HfNbS4 (P2/m) by rev-vdW-DF2 -> E_form -1.47 eV per atom
3R-molybdenum diselenide (R3m), 2D sheet, 2 ML by HSE (remark: doubtful: the step to a band edge, which was taken from another method's bands, may not hold here) -> calculated smallest direct gap 2.051 eV [expt.: bulk MoSe2 (2H, P63/mmc): smallest direct gap = 1.69 eV (single crystal, 77 K, A exciton series limit, E perpendicular to c, exciton absorption series)]
cubic Ta3Fe (Fm-3m) by GGA-PBEsol -> density ρ 15.93 g/cm^3, mean distance to the closest neighbouring atom 2.726 Å, lattice parameter along the a axis 6.296 Å, mean Ta–neighbor distance (8 nearest neighbors) 2.726 Å, mean Fe–neighbor distance (8 nearest neighbors) 2.726 Å
rock salt zinc(II) oxide (Fm-3m), neutral Zn vacancy defect, 54-atom cell, O-rich growth conditions by r²SCAN -> defect formation enthalpy ΔH_f 1.40 eV
monoclinic SnPtS4 (C2/m), 2D sheet, 1 ML by HSE06@PBE -> electron affinity χ 4.62 eV
orthorhombic TiRuO4 (Cmmm) by r²SCAN -> D(E) averaged from about 0.2 eV below to about 0.2 eV above E_F 0.388 states/eV per atom, degree of spin polarisation around E_F -89.80 %, maximum local spin moment 1.142 μ_B
tetragonal tantalum arsenide (110) surface (I4_1md), t_film = 6.1 Å by HSE -> electron affinity χ 4.06 eV
tetragonal Mg2PtAg (110) surface (P4/mmm), t_film = 8.8 Å by MACE-MPA-0 (machine-learned potential) -> surface energy σ 0.93 J m⁻²
rock salt scandium mononitride, Hf on the Sc site, 1/16 substitution by GGA-PBEsol -> D(E) averaged from about 0.4 eV below to about 0.4 eV above E_F 0.069 states/eV per atom
tetragonal In3GaTe4 (I422) by GGA-PBE -> highest Gamma-point phonon wavenumber of the calculated cell 177.2 cm⁻¹
monoclinic Ta3Nb3P4N2 (C2) by LAK (remark: doubtful: it includes the strain energy of another functional's geometry) -> E_form -0.82 eV per atom
orthorhombic Li2Ga (Cmcm), Zn on the Ga site, 1/12 substitution by GGA-PBEsol -> D(E) averaged from about 0.4 eV below to about 0.4 eV above E_F 0.261 states/eV per atom
WMoSi4 (Cmmm), (010) surface, 15.8 Å film by GGA-PBE -> surface energy σ 2.41 J m⁻²
orthorhombic KRb3NiHgO4 (Amm2) by GGA-PBE -> average volume per atom 23.9 Å³ per atom
monoclinic WMo2S3Se3 (Cm), 2D sheet, 1 ML by PBE+D3(BJ) -> cleaving energy 0.57 J m⁻²
MoAlB MAB phase (001) surface (Cmcm), t_film = 10.8 Å by WC -> D(E) averaged from about 0.2 eV below to about 0.2 eV above E_F 0.409 states/eV per atom
GeSb2Se4 (R3m), sheet, 2 layers by r²SCAN+rVV10 (remark: doubtful) -> workfunction 4.59 eV
monoclinic InAl2AsSb2 (Cm) by GGA-PBE -> hole eff. mass (directional harmonic avg.) 0.094 mₑ, Hill-averaged shear modulus G_H 27.73 GPa, VRH Young's modulus 70.01 GPa, ν_VRH 0.263, Vickers hardness (empirical model) 4.187 GPa
Al (Fm-3m) by revPBE+D3(BJ) -> ν_VRH 0.309, longitudinal wave velocity of the polycrystalline aggregate 7.121 km s⁻¹, speed of sound (shear waves, polycrystal) 3.742 km s⁻¹, elastic Debye temperature θ_D 499.9 K [expt.: Poisson's ratio = 0.345 (fcc), longitudinal speed of sound = 6220 m/s, transverse speed of sound = 3040 m/s, or 3.04 km/s (298 K, rolled), Debye temperature = 398 K (calorimetric, fitted to heat capacity curve)]
face-centered cubic cobalt by GGA-PBE -> average volume per atom 10.9 Å³ per atom [expt.: volume = 11.13 Å³/atom (diffraction)]
Pb3Bi5SbTe12, 2D sheet by r²SCAN -> electron affinity χ 4.28 eV
hexagonal Ge3Si (10-10) surface (P6_3mc), slab thickness 3.4 Å, H-passivated by LDA -> electron affinity χ 3.33 eV
Na4InVO6 (Cm) by PET-OMAD-S+D3(BJ) (machine-learned potential) -> average volume per atom 14.3 Å³ per atom
rhombohedral In2PAs (R-3m) by MS2 -> D(E) averaged from about 0.2 eV below to about 0.2 eV above E_F 0.505 states/eV per atom, average band velocity magnitude at E_F 6.830 10⁵ m/s